Q: What does r²SCAN give for LiMgIrAl in P4/nmm?
A: The volume is 14.6 Å³ per atom.

Q: What does PBE, for the best-conducting or the mean polarisation give for KHfS2 in R-3m (wavelength: 633, thickness: 10)?
A: The energy of the lowest plasmon for the best-conducting or the mean polarisation is 1.75 eV and the photon energy at which transitions between bands give an ε2 of 1 for the best-conducting or the mean polarisation is 2.53 eV.

Task: estimate the HSE06 with spin-orbit coupling result for CaCd2Sb2 in P-3m1.
Answer: theoretical band gap 0.56 eV

Q: What does r²SCAN give for La2(CN2)3 in R-3c?
A: The formation energy is -0.88 eV per atom.
When La2(CN2)3 (phase not stated) is measured, the formation enthalpy is -229 kcal/mol (298 K).

Task: estimate the r2SCAN+rVV10 result for Tl4SrV2O8 in P2_1.
Answer: volume 18.5 Å³ per atom

Task: estimate the r2SCAN, at 0 K, by one route result for niobium oxydibromide in C2.
Answer: spontaneous polarisation 22.1 μC/cm²

Q: What does r²SCAN give for Li4ZnO3 in C2?
A: The net magnetic moment is 0.00 μB per atom.

Task: estimate the HSE06 result for Rb2Cd(SeO3)2 in R-3m.
Answer: volume 17.5 Å³ per atom
Measurements on it find a volume of 17.07 Å³/atom (298 K, diffraction).

Task: estimate the r2SCAN+rVV10 result for Cs2SrPbF6 in I4/m.
Answer: highest vibration at Γ, without the longitudinal shift 432 cm⁻¹, frequency of the strongest Raman line 65 cm⁻¹, scattering efficiency of the strongest Raman line above 50 cm⁻¹ 9.1 10⁻⁹ per cm and steradian, scattering efficiency of all the Raman lines above 50 cm⁻¹, longitudinal ones aside 27.8 10⁻⁹ per cm and steradian and share of the strongest Raman line in the area of all above 50 cm⁻¹, longitudinal ones aside 33 %

Q: What does Boltzmann equation in r2SCAN give for NaAg2SbO4 in P2/c (temperature: 300)?
A: The mean lattice thermal conductivity at 300 K by the Boltzmann equation in r2SCAN is 1.28 W/(m K).

Q: What does HSE06 give for K2Sn2BiAs in Pmn2_1?
A: The theoretical band gap is 0.50 eV.

Task: estimate the r2SCAN, from the optical spectrum result for Rb4Au3 in I-43d.
Answer: plasma energy of the free electrons 1.80 eV

Task: estimate the PBE, averaged at 300 K result for In6Te5Se4 in P31m.
Answer: mean hole mass 1.36 mₑ

Q: What does HSE06 give for magnesium selenide in P6_3/mmc?
A: The formation energy is -1.37 eV per atom.
Experiment gives MgSe (phase not stated) a formation enthalpy of -65.2 kcal/mol (298 K).

Task: estimate the r2SCAN+rVV10 result for TlPb2S2Cl in I4/mmm.
Answer: net magnetic moment 0.00 μB per atom

Q: What does LDA give for PbCd5Ti7O20 in P1?
A: The volume is 10.9 Å³ per atom.